Simulation summary

Crystal & Symmetry & System & Functional & Result & experiment \\
\hline
Fe7Pd & Cmmm & - & DFT-PBE & longest distance from Pd to its first shell of neighbours 3.027 Å & - \\
HfNbO₄ & P4̄m2 & -1.2% uniaxial strain along [110] & DFT-PBE & mean transverse strain 0.345 % & - \\
NaCl-type InTe & - & - & PBE+D3 & volume 31 Å³/atom & volume = 29.22 Å³/atom (diffraction) \\
CoNiPd₂Si₂Ti₂ & Pm & - & DFT-PBEsol & volume 13 Å³/atom & - \\